First-principles data

Task: estimate the r²SCAN result for tetragonal PdSc₃O in I4/mcm.
Answer: a-axis lattice constant 6.090 Å, c lattice constant 8.829 Å, crystal density 5.220 g/cm³, nearest-neighbor distance averaged over all atoms 2.318 Å and minimum interatomic distance 2.207 Å

Task: estimate the r²SCAN result for triclinic In₄Pd₅Pt₄ in P1̄.
Answer: a-axis lattice constant 4.116 Å, lattice parameter b 7.492 Å and c lattice constant 7.492 Å

Task: estimate the r²SCAN result for KSO4 in P-1.
Answer: a-axis lattice constant 5.096 Å, lattice parameter b 5.517 Å and c lattice constant 7.044 Å
Experiment gives it a = 5.115 Å (single crystal, single-crystal X-ray diffraction, on the paper's own axes).

Q: What does HSE give for monoclinic indium orthovanadate in C2/m?
A: The a-axis lattice constant is 10.29 Å, the lattice parameter b is 9.427 Å, the c lattice constant is 7.042 Å and the β angle of the conventional unit cell is 104.7 degrees.
In experiments on InVO4 (C2/m), a = 10.271, b = 9.403, c = 7.038 Å (powder X-ray diffraction, on the paper's own axes).

Q: What does r²SCAN give for monoclinic CaLaGeSn in C2?
A: The a-axis lattice constant is 4.730 Å, the lattice parameter b is 11.40 Å, the c lattice constant is 4.248 Å, the crystal density is 5.367 g/cm³, the nearest-neighbor distance averaged over all atoms is 2.989 Å and the Ca–neighbour distance averaged over the 7 closest atoms is 3.278 Å.

Q: What does r²SCAN give for orthorhombic Al₂SrTe₄ in Cccm?
A: The a-axis lattice constant is 6.758 Å, the lattice parameter b is 11.86 Å and the c lattice constant is 11.89 Å.

Q: What does r²SCAN give for orthorhombic Ni₃ScB₂ in Imma?
A: The a-axis lattice constant is 6.081 Å, the lattice parameter b is 8.348 Å and the c lattice constant is 4.797 Å.

Q: What does r²SCAN give for phosphorus-site bromine in MnP-type tungsten monophosphide in Pnma (1 in 16)?
A: The a-axis lattice constant is 5.840 Å, the lattice parameter b is 3.271 Å, the c lattice constant is 6.197 Å, the mean dopant–neighbour distance over the 8 closest atoms is 2.715 Å and the per-atom volume change ΔV/V_0 is 1.776 %.

Q: What does r²SCAN give for antimony on a lattice site in hcp metallic silver (3.12% Sb)?
A: The a-axis lattice constant is 2.904 Å, the c lattice constant is 4.786 Å, the mean dopant–neighbour distance over the 12 closest atoms is 2.965 Å and the per-atom volume change ΔV/V_0 is 1.185 %.

Task: estimate the r²SCAN result for Pt substituting for Au in Mg4AuZn3 in R-3m (1 in 4).
Answer: a-axis lattice constant 4.598 Å, c lattice constant 22.47 Å, mean dopant–neighbour distance over the 8 closest atoms 2.758 Å and per-atom volume change ΔV/V_0 -0.997 %

Q: What does r²SCAN give for trigonal niobium diboride in P3̄m1?
A: The a-axis lattice constant is 3.101 Å and the c lattice constant is 3.325 Å.

Q: What does r²SCAN give for Se substituting for N in wurtzite AlN in P63mc (1 in 24)?
A: The a-axis lattice constant is 3.142 Å, the c lattice constant is 5.062 Å, the mean dopant–neighbour distance over the 4 closest atoms is 2.321 Å and the per-atom volume change ΔV/V_0 is 4.024 %.

Task: estimate the r²SCAN result for cubic CuPt₆Sb in Fm3̄m.
Answer: a-axis lattice constant 7.915 Å

Q: What does r2SCAN+D3(BJ) give for aluminum-site cadmium (next to 1 Al and 3 Te) in monoclinic Al₂GaTe₃ in C2/m (1 in 12)?
A: The a-axis lattice constant is 17.94 Å, the lattice parameter b is 4.109 Å, the c lattice constant is 10.70 Å, the mean dopant–neighbour distance over the 4 closest atoms is 2.803 Å and the per-atom volume change ΔV/V_0 is 0.432 %.

Task: estimate the HSE result for pseudowollastonite-type strontium metasilicate.
Answer: a-axis lattice constant 12.37 Å, lattice parameter b 7.168 Å, c lattice constant 10.90 Å and β angle of the conventional unit cell 111.6 degrees
As measured, SrSiO3 (C2/c) has a = 12.305, b = 7.129, c = 10.861 Å (single crystal, single-crystal diffraction, on the paper's own axes).

Task: estimate the r²SCAN result for RuNiSi in P3m1.
Answer: a-axis lattice constant 4.014 Å and c lattice constant 5.073 Å

Task: estimate the r²SCAN result for vanadium-site strontium in ilmenite-type VCuO₃ in R3̄ (1 in 8).
Answer: a-axis lattice constant 5.065 Å, c lattice constant 13.86 Å, mean dopant–neighbour distance over the 3 closest atoms 2.272 Å and per-atom volume change ΔV/V_0 4.120 %

Task: estimate the r²SCAN result for Sr2CuNi3Sb4 in P-4m2.
Answer: a-axis lattice constant 4.520 Å and c lattice constant 10.27 Å

Q: What does r²SCAN give for zirconium-site hafnium (site 1 of 2) in monoclinic GaZn₂NiIr₂Zr₃ in Cm (1 in 9)?
A: The a-axis lattice constant is 7.125 Å, the lattice parameter b is 12.40 Å, the c lattice constant is 3.363 Å, the mean dopant–neighbour distance over the 13 closest atoms is 2.963 Å and the per-atom volume change ΔV/V_0 is -0.228 %.

Task: estimate the HSE result for Na substituting for Ga in Ga2S2Te in I41md (1 in 16).
Answer: a-axis lattice constant 7.260 Å, c lattice constant 10.38 Å, mean dopant–neighbour distance over the 4 closest atoms 2.825 Å and per-atom volume change ΔV/V_0 3.666 %

Q: What does HSE06+D3 give for trigonal SnHf₂S₆ in P3̄1m?
A: The a-axis lattice constant is 6.294 Å, the c lattice constant is 6.086 Å, the crystal density is 5.313 g/cm³, the nearest-neighbor distance averaged over all atoms is 2.544 Å and the avg. interlayer spacing is 6.085 Å.

Q: What does r2SCAN+rVV10 give for tetragonal MoFeO₄Cl in P4/nmm (remark: not the ground state)?
A: The a-axis lattice constant is 6.660 Å, the c lattice constant is 5.236 Å, the crystal density is 3.592 g/cm³, the nearest-neighbor distance averaged over all atoms is 1.855 Å and the avg. interlayer spacing is 5.236 Å.
When MoFeO4Cl (P4/nmm) is measured, a = 6.685, c = 5.089 Å (diffraction).

Task: estimate the GGA-PBEsol result for rhombohedral AlGaIn₂O₆ in R3̄.
Answer: a-axis lattice constant 5.258 Å, c lattice constant 13.20 Å, crystal density 6.659 g/cm³, nearest-neighbor distance averaged over all atoms 1.959 Å and In–neighbour distance averaged over the 3 closest atoms 2.082 Å

Q: What does r²SCAN give for nitrogen-site oxygen (next to 3 Nb and 3 Ta) in hexagonal Nb₄TaHfN₆ in P6̄m2 (1 in 24)?
A: The a-axis lattice constant is 2.986 Å, the c lattice constant is 16.79 Å, the mean dopant–neighbour distance over the 6 closest atoms is 2.257 Å and the per-atom volume change ΔV/V_0 is 0.200 %.